First-principles data

BaGa2H2 (P-3m1), O substituting for H, 1 in 12 by DFT-PBE -> lattice constant a 4.530 Å, lattice constant c 5.144 Å, mean distance from the doped site to its nearest neighbour 1.936 Å, change in volume per atom 3.122 %
caesium iodide (CsI), (110)-cut slab, ~11 Å thick by DFT-PBE -> lattice constant a 5.558 Å, lattice constant b 7.860 Å, mean distance to the nearest neighbour 3.803 Å, height between the outermost atoms 8.216 Å
BiSbSeTe2 (#6), P replacing Te (PTe) (next to 2 Bi and 1 Sb), 12.5% P doping by PBE+D3(BJ) -> lattice constant a 7.258 Å, lattice constant b 4.181 Å, lattice constant c 10.12 Å, mean distance from the doped site to its 3 nearest neighbours 2.694 Å, change in volume per atom -3.740 %
Cd2AsBr (R3m) by DFT (LDA) -> lattice constant a 4.394 Å, lattice constant c 20.88 Å
Hf2InC MAX phase (P63/mmc) by DFT-PBE -> lattice constant a 3.327 Å, lattice constant c 14.89 Å; vs experimental value: a = 3.31 Å (powder, X-ray diffraction)
InGaAl2O6 (#146), Cd replacing Ga (CdGa), 1 of 4 replaced by DFT-PBEsol -> lattice constant a 5.061 Å, lattice constant c 13.34 Å, mean distance from the doped site to its 6 nearest neighbours 2.233 Å, change in volume per atom 1.592 %
CsCaI2Br (#47) by DFT-PBEsol -> lattice constant a 4.471 Å, lattice constant b 5.550 Å, lattice constant c 8.246 Å
PbSn (#216) by DFT-PBE -> lattice constant a 6.867 Å
ζ′-Au5Sn (#155), Al replacing Sn (AlSn), 1 of 4 replaced by DFT (LDA) -> lattice constant a 4.988 Å, lattice constant c 14.38 Å, mean distance from the doped site to its 12 nearest neighbours 2.839 Å, change in volume per atom -1.601 %
GaAlN2 (Pmn21) by DFT-PBE -> lattice constant a 3.171 Å, lattice constant b 5.495 Å, lattice constant c 5.135 Å, density 4.628 g/cm³, mean distance to the nearest neighbour 1.915 Å, shortest distance between two atoms 1.896 Å
PtNiAl3, (11-20)-cut slab, ~8 Å thick by DFT-PBE -> lattice constant a 5.087 Å, lattice constant b 7.182 Å, mean distance to the nearest neighbour 2.470 Å, height between the outermost atoms 6.295 Å
TiNbSi4 (F222) by DFT-PBEsol -> lattice constant a 4.782 Å, lattice constant b 8.251 Å, lattice constant c 8.593 Å, density 4.958 g/cm³, mean distance to the nearest neighbour 2.538 Å, shortest distance between two atoms 2.521 Å
Ba3SrS4 (Pm-3m) by DFT-PBE -> lattice constant a 6.365 Å
SnGe4STe4 (#8), Sb replacing Te (SbTe) (site 4 of 4), 1 of 12 replaced by rVV10 -> lattice constant a 7.325 Å, lattice constant b 4.201 Å, lattice constant c 18.85 Å, mean distance from the doped site to its 3 nearest neighbours 2.804 Å, change in volume per atom -0.099 %
TaNbW2S8, isolated sheet by DFT-PBE -> lattice constant a 6.552 Å, lattice constant b 11.37 Å, height between the outermost atoms 3.135 Å
ordered AlTe0.5Se0.5 (#160) by PBE+D3(BJ) -> lattice constant a 3.901 Å, lattice constant c 24.92 Å, density 3.952 g/cm³, mean distance to the nearest neighbour 2.549 Å, mean spacing of the layers 8.306 Å
TaW2MoS8 (#25), Nb replacing W (NbW) (site 1 of 2), 25% Nb doping by r2SCAN+D3(BJ) -> lattice constant a 3.237 Å, lattice constant b 12.19 Å, lattice constant c 5.608 Å, mean distance from the doped site to its 6 nearest neighbours 2.446 Å, change in volume per atom 1.040 %
K6Cl5Br (#12), S replacing Cl (SCl) (site 1 of 3), 10% S doping by DFT-PBEsol -> lattice constant a 23.37 Å, lattice constant b 4.445 Å, lattice constant c 7.702 Å, mean distance from the doped site to its 6 nearest neighbours 3.179 Å, change in volume per atom 0.734 %
In3P2Sb (#156), S replacing Sb (SSb), biaxially strained by +2% in the (0001) plane ({111} in cubic notation), substituted fraction 1/4 by DFT-PBEsol -> lattice constant a 4.378 Å, lattice constant c 10.36 Å, mean distance from the doped site to its 4 nearest neighbours 2.672 Å, change in volume per atom -1.198 %
InGaAl3N5 (#160), Pb replacing In (PbIn), 1 of 4 replaced by DFT-PBE -> lattice constant a 3.218 Å, lattice constant c 40.17 Å, mean distance from the doped site to its 4 nearest neighbours 2.243 Å, change in volume per atom 1.086 %
monoclinic Ga2S3 (Cc) by DFT-PBE -> lattice constant a 11.45 Å, lattice constant b 6.565 Å, lattice constant c 7.148 Å; vs experimental value: a = 11.127, b = 6.412, c = 7.038 Å (monoclinic alpha'-Ga2S3, 300 K, powder XRD, on the paper's own axes)
NaCoZr2F11 (C2/m) by DFT-r2SCAN -> lattice constant a 9.151 Å, lattice constant b 6.699 Å, lattice constant c 7.751 Å, β of the conventional cell 116.3 °; vs experimental value: a = 9.037, b = 6.7, c = 7.725 Å (diffraction, on the paper's own axes)
ordered In0.5Ga0.5N (#156), B replacing Ga (BGa), 1 of 9 replaced by DFT-PBE -> lattice constant a 3.361 Å, lattice constant c 5.517 Å, mean distance from the doped site to its 4 nearest neighbours 1.707 Å, change in volume per atom -2.921 %
MgZn2O3 (#44), Mn replacing Zn (MnZn), 10% Mn doping by DFT-r2SCAN -> lattice constant a 3.241 Å, lattice constant b 9.695 Å, lattice constant c 4.552 Å, mean distance from the doped site to its 4 nearest neighbours 2.039 Å, change in volume per atom 0.725 %